At the HSE06+D3(BJ) level, SbTeCl in C2/m shows a calculated smallest direct gap of 1.515 eV.
At the DFT-r2SCAN level, Pd₂In₃ in #164 shows a density of 9.268 g/cm³, a mean distance to the nearest neighbour of 2.756 Å and a longest distance from In to its first shell of neighbours of 3.289 Å.
According to TASK, ordered PbZn₂S₂.₅Se₀.₅ in #160 has a mean electron effective mass of 0.94 electron masses.
At the DFT-PBEsol level, Pd₂Cu₂InSn in #107 ((110)-plane biaxial strain: +1.6%, cell clamped out of plane) shows a density of states within about 0.2 eV of the Fermi level of 0.386 states/eV per atom, an energy relative to the unstrained cell of 7.254 meV/atom and a mean in-plane stress, positive in tension of 4.205 GPa.
According to PET-OMat-S+D3(BJ) (machine-learned potential), ordered GaP₀.₂₅Sb₀.₇₅ in #115 has a mean lattice thermal conductivity at 300 K of 13.83 W/(m K), a lattice thermal conductivity across the c axis at 300 K of 15.17 W/(m K), a lattice thermal conductivity along the c axis at 300 K of 11.14 W/(m K) and a mean lattice thermal conductivity at 300 K with a single isotope of each element of 14.07 W/(m K).
At the DFT-PBEsol level, WAl in #227 shows a formation energy of -0.03 eV per atom.
At the M06-SX level, Ga3AlP4 in Pmm2 shows a calculated band gap of 2.28 eV.
At the HSE06+BSE level, ordered Hf₀.₅Zr₀.₅O₂ in #113 shows a binding energy of the lowest direct exciton of 0.557 eV and a refractive index at 589 nm with excitons of 2.128.
At the DFT-r2SCAN level, CaZrCo₂ in #123 (lattice parameters set to CaZrIr₂ values) shows a calculated band gap of 0.00 eV.
According to DFT-r2SCAN, WSe₂ in #136 has a volume of 21.4 Å³ per atom. When WSe2 (P63/mmc) is measured, the volume is 20.15 Å³/atom (diffraction).
At the r2SCAN+SOC level, HfIrCuAl in #216 shows a density of states within about 0.2 eV of the Fermi level of 0.579 states/eV per atom and a mean Fermi velocity of 4.081 10⁵ m/s.
At the MS0 level, TaV₃C₂N₂ in #156 shows a density of states within about 0.2 eV of the Fermi level of 0.684 states/eV per atom.
According to r2SCAN+D3(BJ), ZnC4H4Se2S2 in C2 has a mean electronic relative permittivity of 3.788 and a long-wavelength refractive index (mean over directions) of 1.946.
According to TM, YPdP in #216 has a calculated smallest direct gap of 0.946 eV.
According to DFT-r2SCAN, In₂Si in #140 (lattice parameters set to In₂Al values) has a mean distance to the nearest neighbour of 2.927 Å and a mean distance from the Si site to its 2 nearest neighbours of 2.688 Å.
At the evGW@r2SCAN level, ordered LiTlS₀.₅Te₁.₅ in #5 shows a calculated smallest direct gap of 1.661 eV.
At the rVV10 level, SnPbSi₂Se₆ in #149 shows a volume of 27.7 Å³ per atom.
According to HSE06+D3, CO₂ in #136 (at 2 GPa) (remark: without LO-TO splitting) has a highest zone-center phonon frequency of 2436 cm⁻¹. When CO2 (alpha-CO2 (cubic), Pa-3) is measured, the highest zone-centre phonon is 2344 cm⁻¹ (film, 65 K, infrared transmission spectroscopy).
At the RPA@PBEsol level, LiCu₂Ni in #123 (remark: doubtful: it includes the strain energy of another functional's geometry) shows an energy of mixing from LiCu3 and LiNi3 in the Pm-3m structure of 12.23 meV/atom.
According to PET-OMat-S (machine-learned potential), NbW₂Mo₉ in #71 ((010) in-plane biaxial strain of -0.75%) has an energy relative to the unstrained cell of 2.361 meV/atom and a mean in-plane stress, positive in tension of -3.186 GPa.
At the GW (G0W0 from HSE06) level, V₂MoO₈ in #35 (under uniaxial strain of -0.75% in the [010] direction) shows a calculated smallest direct gap of 3.101 eV.
According to DFT-r2SCAN, Be4HgS5 in R3m (remark: without LO-TO splitting) has a highest zone-center phonon frequency of 656 cm⁻¹.
At the DFT-PBEsol level, Be2MgCdSe4 in I-4 shows a bulk modulus of 63 GPa.
According to DFT-r2SCAN, BaSr3ZnAu in Pmm2 (remark: doubtful: the cell and its end members may not have kept one structure) has an energy of mixing from Sr4ZnAu and Ba4ZnAu in the P4/mmm structure of 1.492 meV/atom.